Simulation summary

## Sc15Ru20In4Ga in I4/m
DFT-r2SCAN results
V/N: 16.1 Å³/atom

## Ca3As2O6 in P21/c
DFT-r2SCAN results
V/N: 15.6 Å³/atom

## NiGaGe in F-43m
DFT-r2SCAN results
V/N: 14.8 Å³/atom

## LuBiB15C11N15H26Te3 in P1
r2SCAN+rVV10 results
V/N: 10.2 Å³/atom

## MnIr2Al3 in P-3m1
DFT-r2SCAN results
V/N: 13.8 Å³/atom

## PtB5P7O26 in P2
DFT-r2SCAN results
V/N: 11.3 Å³/atom

## Al2MoO6 in P42/mnm
DFT-r2SCAN results
V/N: 9.6 Å³/atom

## RbTlAl2O4 in Pbca
DFT-r2SCAN results
V/N: 15.5 Å³/atom

## Cu2ZnO3 in I-4m2
r2SCAN+U results
V/N: 11.2 Å³/atom

## alpha-beryllium chloride
HSE06+D3 results
V/N: 21.6 Å³/atom
experiment: volume 22.58 Å³/atom (diffraction)

## PtSn2Se6 in R-3
HSE06+D3 results
V/N: 23.0 Å³/atom

## BaTaNbO6 in P63
r2SCANh results
V/N: 15.6 Å³/atom

## V4O7 in P-1
r2SCAN+U results
V/N: 10.1 Å³/atom
experiment: volume 10.04 Å³/atom (diffraction)

## Ti5WO13 in P-1
DFT-HSE06 results
V/N: 10.7 Å³/atom

## Zr3Al in Pm-3n
DFT-r2SCAN results
V/N: 21.3 Å³/atom
experiment: Zr3Al (Pm-3m): volume 21.18 Å³/atom (diffraction)

## Ge5Si3 in P63mc
DFT-HSE06 results
V/N: 21.7 Å³/atom

## Na2S7 in Pbcn
DFT-HSE06 results
V/N: 27.6 Å³/atom

## MgAlON in I41md
r2SCANh results
V/N: 8.8 Å³/atom

## BaSrZr2SeS5 in P21/m
r2SCANh results
V/N: 24.4 Å³/atom

## LaNiGe2Si in I4mm
DFT-r2SCAN results
V/N: 18.1 Å³/atom

## Nb6GeSb in Pm-3
DFT-r2SCAN results
V/N: 17.8 Å³/atom

## CdBe2Te3 in Cmc21
r2SCAN+rVV10 results
V/N: 25.8 Å³/atom

## scandium monotelluride in Fm-3m
r2SCAN+rVV10 results
V/N: 25.1 Å³/atom
experiment: ScTe (P63/mmc): volume 24.71 Å³/atom (293 K, diffraction)

## MgIn4Se7 in P21
HSEsol results
V/N: 28.2 Å³/atom

## CaHfZrN3 in P3m1
DFT-r2SCAN results
V/N: 12.6 Å³/atom

## YNiSi2 in Cmcm
DFT-r2SCAN results
V/N: 16.1 Å³/atom

## Zn3SeS2 in Imm2
DFT-r2SCAN results
V/N: 20.6 Å³/atom

## Zn2Ti3O8 in P31c
r2SCANh results
V/N: 10.9 Å³/atom

## ScTi3B6C in R3m
DFT-r2SCAN results
V/N: 9.2 Å³/atom

## AgCuTh2N2S2 in P-4m2
DFT-HSE06 results
V/N: 17.9 Å³/atom

## NaAl4W3Re4O27 in Pmc21
DFT-r2SCAN results
V/N: 12.9 Å³/atom

## LiCu2 in Fd-3m
DFT-r2SCAN results
V/N: 13.3 Å³/atom